Calculated properties

We ran r2SCAN on Sr8Pa3IrF44 in P1 (no spin) and found that its calculated bandgap energy is 1.13 eV.
We ran r2SCAN on CuSbF6 in Fm-3m and found that its calculated bandgap energy is 0.00 eV.
When ErAlO3 in Pnma is calculated with HSE06 (remark: 4f levels left out), the calculated bandgap energy is 7.77 eV.
We ran HSE06 on Tl3GdBr6 in C2 and found that its calculated bandgap energy is 3.90 eV.
When LiAsSe2 in Cc is calculated with HSE06, the calculated bandgap energy is 1.28 eV. Experimentally, LiAsSe2 (Cc) has a band gap of 1.11 eV (powder).
We ran HSE06 on Na2SnO2 in P-1 and found that its calculated bandgap energy is 2.15 eV.
We ran HSE06 on PbGaO(BO3) in Pnma and found that its calculated bandgap energy is 4.51 eV.
When Sr4LaO(BO3)3 in Cm is calculated with r2SCAN, the calculated bandgap energy is 4.61 eV.
When InGa7O12 in P-1 is calculated with HSE06, the calculated bandgap energy is 3.93 eV.
When antiperovskite Mg3AsN (start: r²SCAN) is calculated with GW (G₀W₀@r2SCAN), the calculated bandgap energy is 2.68 eV.
When Cu2BeSiTe4 in I-4 is calculated with HSE06, the calculated bandgap energy is 1.46 eV.
When AlAs3O6 in Cmc2_1 is calculated with HSE06, the calculated bandgap energy is 4.56 eV.
When CdAs2 in I4_122 is calculated with HSE06, the calculated bandgap energy is 0.94 eV. In experiments on CdAs2 (I4122), the band gap is 1.0 eV (approximate value, crystalline).
We ran G0W0 with spin-orbit coupling on Pb5Bi2S8 in C2/m and found that its calculated bandgap energy is 0.64 eV.
When SrCaU2O8 in R-3m is calculated with DD-RSH-CAM with spin-orbit coupling, the calculated bandgap energy is 4.55 eV.
We ran HSEsol on Cd4ZnO5 in R3m and found that its calculated bandgap energy is 0.99 eV. Experiment gives Cd0.8Zn0.2O (alloy, Fm-3m) an optical gap of 2.52 eV (film, Optical gap).
We ran r2SCAN on MnGaAl2 in P4_2/mnm and found that its calculated bandgap energy is 0.00 eV.
When Ca3MgTe4 in P4/mmm is calculated with DD-RSH-CAM with spin-orbit coupling, the calculated bandgap energy is 2.11 eV.
We ran PBEsol on Sr2Pt7AlAs3 in I-4m2 and found that its calculated bandgap energy is 0.00 eV.
We ran r2SCAN on KLaSiSe4 in P21 and found that its calculated bandgap energy is 2.66 eV.
We ran HSE06 on Mg4Ti5NbO16 in P1 and found that its calculated bandgap energy is 0.10 eV.
When Hg3(BO3)2 in R-3c is calculated with HSE06, the calculated bandgap energy is 3.90 eV.
When LiYS2 in R-3m is calculated with DD-RSH-CAM with spin-orbit coupling, the calculated bandgap energy is 3.37 eV.
When SrYCl5 in C2/c is calculated with HSE06, the calculated bandgap energy is 5.30 eV.
When Sr2CdAs2 in Cmc2_1 is calculated with HSE06, the calculated bandgap energy is 1.20 eV.
We ran r2SCAN on LaAlSi2 in P-3m1 and found that its calculated bandgap energy is 0.00 eV.
When Fe5Ga3Ge2 in P21 is calculated with r2SCAN, the calculated bandgap energy is 0.00 eV.
When TiGe in Pnma is calculated with LDA, the calculated bandgap energy is 0.00 eV.
When half-Heusler LiGaSn is calculated with r2SCAN, the calculated bandgap energy is 0.00 eV.
When LaNb3O9 in Cmcm is calculated with HSE06, the calculated bandgap energy is 3.97 eV. In the lab, LaNb3O9 (perovskite) shows a band gap of 3.22 eV.
When Tl4Nb4O13 in Pmma is calculated with r2SCAN+rVV10, the calculated bandgap energy is 0.37 eV.
When La3AsO6 in Cmc2_1 is calculated with r2SCAN, the calculated bandgap energy is 3.54 eV.